| Formula | Symmetry | Case | Functional | Result | measured |
|---|---|---|---|---|---|
| orthorhombic PtCo2PdNi4 | Pmmm, No. 47 | -0.5% uniaxial deformation along [100] | DFT-PBEsol | cell parameter a 3.569 Å; lattice constant b 3.616 Å; lattice constant c 7.191 Å; mass per unit volume 11.71 g cm⁻³; average nearest-neighbor distance ⟨d_NN⟩ 2.532 Å; distance from nickel to the closest atom in its first coordination shell 2.530 Å | - |
| Y6NbSe12 | R-3 | - | DFT-r2SCAN | cell parameter a 12.27 Å; lattice constant c 11.71 Å; mass per unit volume 5.135 g cm⁻³; average nearest-neighbor distance ⟨d_NN⟩ 2.713 Å; distance from yttrium to the closest atom in its first coordination shell 2.792 Å; largest Y–ligand distance in the first coordination shell 3.155 Å | - |
| rhombohedral CoNiGe2Si2 | R3m, No. 160 | - | DFT-r2SCAN | cell parameter a 3.865 Å; lattice constant c 19.12 Å; mass per unit volume 6.425 g cm⁻³; average nearest-neighbor distance ⟨d_NN⟩ 2.314 Å; distance from silicon to the closest atom in its first coordination shell 2.250 Å; largest Si–ligand distance in the first coordination shell 2.374 Å | - |
| trigonal ZrAs2O6F2 | P-3m1, No. 164 | -1.2% uniaxial deformation along [0001] | HSE06+D3 | cell parameter a 5.688 Å; lattice constant c 6.022 Å; mass per unit volume 3.691 g cm⁻³; average nearest-neighbor distance ⟨d_NN⟩ 1.700 Å; distance from arsenic to the closest atom in its first coordination shell 1.653 Å; largest As–ligand distance in the first coordination shell 1.705 Å | - |
| magnesium metagermanate ilmenite | - | - | DFT-HSE06 | cell parameter a 4.936 Å; lattice constant c 13.74 Å; mass per unit volume 4.981 g cm⁻³; average nearest-neighbor distance ⟨d_NN⟩ 1.891 Å; distance from germanium to the closest atom in its first coordination shell 1.859 Å; largest Ge–ligand distance in the first coordination shell 1.945 Å | a = 4.933, c = 13.734 Å (ilmenite type, high-pressure phase), density 4.97 g/cm³ (ilmenite) |
| orthorhombic Cd2ZnSSe2 | Cmc21, No. 36 | +2.4% uniaxial deformation along [100] | DFT-HSE06 | cell parameter a 12.90 Å; lattice constant b 7.145 Å; lattice constant c 6.729 Å; mass per unit volume 5.141 g cm⁻³; average nearest-neighbor distance ⟨d_NN⟩ 2.469 Å; distance from selenium to the closest atom in its first coordination shell 2.487 Å | - |
| Rb2LiCrH6 | P-3m1 | - | DFT-PBEsol | cell parameter a 5.882 Å; lattice constant c 4.954 Å; mass per unit volume 2.640 g cm⁻³; average nearest-neighbor distance ⟨d_NN⟩ 2.003 Å | - |
| tetragonal MgTaNi2 | P4/mmm, No. 123 | - | DFT-r2SCAN | cell parameter a 3.083 Å; lattice constant c 6.230 Å; mass per unit volume 9.048 g cm⁻³; average nearest-neighbor distance ⟨d_NN⟩ 2.617 Å | - |
| trigonal RbMoTeO6 | P312, No. 149 | - | DFT-r2SCAN | cell parameter a 5.330 Å; lattice constant c 6.171 Å; mass per unit volume 4.429 g cm⁻³; average nearest-neighbor distance ⟨d_NN⟩ 2.064 Å | - |
| trigonal Cd3Zn3S2Se4 | P3m1, No. 156 | - | DFT-HSE06 | cell parameter a 4.112 Å; lattice constant c 20.38 Å; mass per unit volume 5.081 g cm⁻³; average nearest-neighbor distance ⟨d_NN⟩ 2.481 Å | - |
| triclinic Li7Al | P-1, No. 2 | - | DFT-r2SCAN | cell parameter a 5.105 Å; lattice constant b 5.173 Å; lattice constant c 5.925 Å; mass per unit volume 0.844 g cm⁻³; average nearest-neighbor distance ⟨d_NN⟩ 2.832 Å | - |
| orthorhombic Nb4ReMo | Cmmm, No. 65 | 1.5 GPa | DFT-r2SCAN | cell parameter a 4.542 Å; lattice constant b 9.772 Å; lattice constant c 4.544 Å; mass per unit volume 10.76 g cm⁻³; average nearest-neighbor distance ⟨d_NN⟩ 2.761 Å; distance from molybdenum to the closest atom in its first coordination shell 2.760 Å | - |
| rhombohedral LaYSbBi | R3m, No. 160 | -1% uniaxial deformation along [11-20] | DFT-r2SCAN | cell parameter a 4.553 Å; lattice constant c 22.35 Å; mass per unit volume 6.978 g cm⁻³; average nearest-neighbor distance ⟨d_NN⟩ 3.174 Å; distance from bismuth to the closest atom in its first coordination shell 3.176 Å; largest Bi–ligand distance in the first coordination shell 3.298 Å | - |
| trigonal KMgBiI6 | P312, No. 149 | (0001) plane strained biaxially by +1% | DFT-HSE06 | cell parameter a 7.821 Å; lattice constant c 7.745 Å; mass per unit volume 4.185 g cm⁻³; average nearest-neighbor distance ⟨d_NN⟩ 3.030 Å; distance from magnesium to the closest atom in its first coordination shell 2.939 Å; largest Mg–ligand distance in the first coordination shell 2.939 Å | - |
| orthorhombic barium metaniobate (BaNb2O6) | Pmma, No. 51 | - | DFT-r2SCAN | cell parameter a 10.51 Å; lattice constant b 3.923 Å; lattice constant c 6.159 Å; mass per unit volume 5.484 g cm⁻³; average nearest-neighbor distance ⟨d_NN⟩ 2.053 Å; distance from barium to the closest atom in its first coordination shell 2.796 Å | BaNb2O6 (orthorhombic): density 5.44 g/cm³ (298 K) |
| hexagonal BaMnCO3F2 | P63/m, No. 176 | alternating spin-up and spin-down (0001) planes | DFT-r2SCAN | cell parameter a 4.915 Å; lattice constant c 9.830 Å; mass per unit volume 4.687 g cm⁻³; average nearest-neighbor distance ⟨d_NN⟩ 1.765 Å | BaMnCO3F2 (P63/m): a = 4.912, c = 9.919 Å (diffraction) |